r2SCAN meta-GGA run on thallium tetrafluoroaluminate in P4/mmm, No. 123 finished: E_form = -3.3 eV per atom
a hybrid's calculation of manganese's light (HSE06 ΔSCF on r2SCAN+U's structure, scaled to measurement) run on LiZnAsO4 in R3 finished: E_em(Mn²⁺) = 2.34 eV
r2SCAN meta-GGA run on Al4C3 in Fd-3m finished: energy relative to the most stable decomposition products = 14 meV per atom
r2SCAN+rVV10 run on KNa2BN2(101) surface in I4/mmm, No. 139 finished: ionization potential (IP) = 2.0 eV